DFT results

compound	space group	case	theory	theoretical energy gap [eV]	experiment
ordered SrTe0.25Se0.75	R-3m	-	optPBE-vdW	1.87	-
Sr4SbAs3H4	Cm	-	HSE06	1.06	-
ordered Mg0.5Cd0.5S0.5Se0.5	P3m1	-1.5% (0001) biaxial strain	DD-PBE0	2.51	-
ordered In0.5Ga0.5S0.5Te0.5	P-3m1	-1.5% (0001) biaxial strain	LDA	0.00	-
TaNi6In intermetallic	P4/mmm	-	HSE06	0.00	-
Cu7In	Fm-3m	on the lattice of Pt7In	HSE06	0.00	-
CsBaF3	R3c	-	PBE0+SOC	8.25	-
SiGe4C	P3m1	-	GFN1-xTB (tight binding)	0.00	-
Hg2Zn3S2Te3	R3m	+1% biaxial strain in the (10-10) plane	N12-SX	0.00	-
Sc2O2S	P-3m1	-	HSE06	3.21	-
Ga2AlBi3	Pmm2	-	HSE06	0.00	-
silver gallium selenide (AgGaSe2)	P-4m2	-	evGW0@r2SCAN	0.89	AgGaSe2 (I-42d): band gap = 1.7 eV (optical absorption edge)
zirconium molybdenum oxide (ZrMo2O8)	C2/c	under uniaxial strain of -1% in the [100] direction	PBEsol	2.94	-
ScAlPAs	R3m	+1% biaxial (11-20) strain at constant perpendicular cell length	AM05	0.91	-
calcium zirconium selenide (Ca6ZrSe8)	Fm-3m	+2.4% (111) biaxial strain	HISS	2.86	-
β-ZrSi	Cmcm	under uniaxial strain of +2.4% in the [010] direction	HISS	0.00	unstrained ZrSi (phase not stated): band gap = 0 eV (metallic, no gap)
LiSi2P3	Imm2	+1.5% shear strain between [001] and [100]	PBEsol	0.15	-
RbLi2F3	I4/mmm	-	r2SCAN+D3(BJ)	8.41	-
calcium indium copper phosphide (Ca2InCuP2)	P-6m2	fixed Ca2AuCuP2 cell	PBEsol+D3	0.00	-
lanthanum gallium silicide (La2GaSi2)	P4/mbm	-	HISS	0.00	-
strontium scandium bismuth oxide (Sr2ScBiO6)	R-3	-	r2SCAN+D3(BJ)-ATM	2.77	-
ordered Mg0.875Zn0.125O	R-3m	-	HSE06	5.42	-
Tl2H2I3Br	Fmm2	-0.5% (001) biaxial strain	SCAN+rVV10	1.98	-
sodium lithium phosphide (NaLi2P)	R3m	-	HSE06	1.22	-
3R-MoTe2	R3m	+1.5% biaxial strain in the (0001) plane	HSE06	1.03	unstrained MoTe2 (2H): band gap = 1.0 eV (bulk, approximate value)
yttrium tantalum germanide (YTaGe)	P4/nmm	-	vdW-DF3-opt2	0.00	-
MgSnCu3Ag intermetallic	R3m	-	HSE12s	0.00	-
ThOHI	R-3m	-	HSE06+D3(BJ)	3.80	-
barium gallium oxide (Ba2Ga2O5)	C2/m	-	AM05	2.92	-
beta-BeO	-	-	evGW0@PBEsol	10.26	BeO (P63mc): band gap = 10.6 eV
Ti2N2O	I4/mmm	fixed Zr2N2O cell	HSE06	1.84	-
Ga2GeS	I-42d	-	HSE06	1.46	-